Computed values

Q: What does PET-OMat-S (machine-learned potential) give for MgCu$_{2}$SiS$_{4}$ in Pmn2$_{1}$, #31?
A: The bulk modulus is 74 GPa.

Q: What does MACE-MPA-0 (machine-learned potential) give for a 2D form of GeBi$_{2}$STe$_{3}$ (uniaxially strained in-plane by +1.5%, normal to a shortest lattice vector)?
A: The energy relative to the unstrained cell is 0.971 meV/atom and the uniaxial stress, positive in tension is 0.910 N/m.

Experimentally, CoFe (Pm-3m) has a bulk modulus of 188 GPa (300 K).
Task: estimate the EAM (force field) result for alpha′-CoFe.
Answer: bulk modulus 188 GPa

Q: What does DFT (PBE) give for Li$_{2}$ZrMoO$_{6}$ in R3, #146 (P = 5 GPa)?
A: The change in volume is -4.432 %.

Task: estimate the r2SCAN meta-GGA result for Cu$_{3}$AsSe$_{4}$ in I-42m, #121 (+2% (001) biaxial strain).
Answer: volume 21.7 Å³ per atom

Q: What does r2SCAN meta-GGA give for C14 Laves phase TiFe$_{2}$ (+1.2% [0001] uniaxial strain) (remark: doubtful)?
A: The calculated band gap is 0.00 eV.

Q: What does r²SCAN+D4 give for CsLuC$_{2}$O$_{6}$ in C2/c, #15?
A: The electron effective mass is 1.06 electron masses.

Task: estimate the EAM (force field) result for Fe6Co in C2/m (+0.8% biaxial strain in the (001) plane).
Answer: energy relative to the unstrained cell 1.699 meV/atom and mean in-plane stress, positive in tension 2.886 GPa